| Crystal | Symmetry | Case | experiment | Functional | Remark | Result |
|---|---|---|---|---|---|---|
| Au4In3Sn | Pmm2 | Ag substituting for Au (next to 2 Au, 3 In and 4 Sn), 25% Ag | - | PW91 | - | density of electronic states g(E) within roughly 0.4 eV on either side of the Fermi level 0.347 states/eV per atom |
| sodium lanthanum sulfide | No. 141 | - | - | DFT-PBEsol | - | lattice parameter a 5.731 Å; lattice parameter c 12.06 Å; calculated density 3.789 g/cm3; average nearest-neighbor distance ⟨d$_{NN}$⟩ 2.854 Å; separation of the closest pair of atoms 2.849 Å |
| NaNbWO$_{6}$ | No. 146 | substitutional molybdenum on the tungsten site, 1 of 4 replaced | - | DFT-PBE | - | lattice parameter a 5.500 Å; lattice parameter c 13.65 Å; average distance from the dopant site to its 6 nearest neighbors 1.944 Å; atomic volume change ΔΩ/Ω$_{0}$ 0.139 % |
| alpha-cristobalite SiO2 | P41212 | (100) surface, 10.1 Å film | SiO2 (amorphous): electron affinity 0.9 eV (298 K) | HSE06@PBE | - | electron affinity χ 4.18 eV |
| Zr$_{2}$GeSi$_{3}$O$_{12}$ | No. 3 | - | - | B3LYP | - | calculated E$_{g}$ 6.42 eV |
| Ga$_{2}$AlN$_{3}$ | No. 156 | neutral gallium vacancy (site 1 of 2), 24-atom simulation cell, with respect to the elemental phases | - | DFT (LDA) | doubtful: it includes the strain energy of another functional's geometry | E$_{form}$ 7.87 eV |
| HfWN2 | P-6m2 | - | - | DFT (LDA) | - | density of electronic states g(E) within roughly 0.4 eV on either side of the Fermi level 0.192 states/eV per atom |
| KMo3Se3 | P63/m | - | a = 9.011 Å | DFT (r2SCAN) | - | lattice parameter a 9.189 Å; lattice parameter c 4.492 Å |
| Sn$_{3}$S$_{2}$Se$_{4}$ | No. 12 | - | - | DFT-PBE | doubtful: it includes the strain energy of another functional's geometry | E$_{f}$ -0.33 eV per atom |
| 2H-tungsten telluride | No. 194 | - | - | PBE+SOC | - | electron effective mass 0.42 mₑ |
| ordered Cd$_{0.6}$Hg$_{0.4}$Te(100) surface | No. 119 | 4.6 Å thick | - | DFT-PBEsol | - | surface energy 0.20 J m-2 |
| Ga2Al2P3Cl3 | C2 | (100) surface, 5.1 Å film | - | DFT-PBEsol | - | average nearest-neighbor distance ⟨d$_{NN}$⟩ 2.351 Å; film thickness (nucleus to nucleus) 3.343 Å; separation of the closest pair of atoms 2.293 Å |
| Ti2GaAl | Pmmm | - | - | DFT-PBE | - | atomic volume 16.0 Å³ per atom |
| cubic barium chloride | No. 225 | - | volume 32.95 Å³/atom (diffraction) | DFT-PBE | - | atomic volume 33.6 Å³ per atom |
| Se$_{2}$S | No. 1 | - | - | DFT (LDA) | - | calculated E$_{g}$ 0.62 eV |
| ordered SnS$_{1.75}$Se$_{0.25}$ | No. 160 | substitutional arsenic on the sulfur site (site 2 of 3), 7.14% As substitution | - | DFT-PBE | - | lattice parameter a 7.485 Å; lattice parameter c 18.48 Å; average distance from the dopant site to its 3 nearest neighbors 2.757 Å; atomic volume change ΔΩ/Ω$_{0}$ 0.414 % |
| Si$_{2}$CGe | No. 115 | - | - | DFT-PBEsol | - | density of electronic states g(E) within roughly 0.4 eV on either side of the Fermi level 0.144 states/eV per atom |
| TaSiC2 | P3m1 | Ga substituting for Si (site 1 of 2), 1 in 8 | - | DFT (r2SCAN) | - | density of electronic states g(E) within roughly 0.4 eV on either side of the Fermi level 0.178 states/eV per atom |
| TaVN | No. 129 | - | - | PET-OMat-S (machine-learned potential) | without LO-TO splitting | maximum zone-center phonon frequency (no LO-TO splitting) 556 cm-1 |
| ZrSnTe$_{4}$ | No. 164 | substitutional indium on the tin site, 1 of 4 replaced | - | r2SCAN+D3(BJ) | - | substitutional energy -0.17 eV |
| gray antimony (Sb) | - | (0001) surface, 11.1 Å thick | - | PET-MAD-S 1.6 (machine-learned potential) | - | surface energy 0.19 J m-2 |
| fluorite-type lutetium dihydride(110) surface | No. 225 | 8.8 Å thick | - | DFT-PBEsol | - | film thickness (nucleus to nucleus) 7.259 Å; separation of the closest pair of atoms 2.042 Å |
| InAl$_{2}$GaAs$_{3}$Sb | No. 8 | - | - | DFT (r2SCAN) | - | average bond length from Ga to its 4 closest atoms 2.525 Å; average bond length from Al to its 4 closest atoms 2.534 Å |
| SnSiO4 | Pc | (010) surface, 10.7 Å film | - | DFT (r2SCAN) | - | ionization potential (IP) 8.35 eV |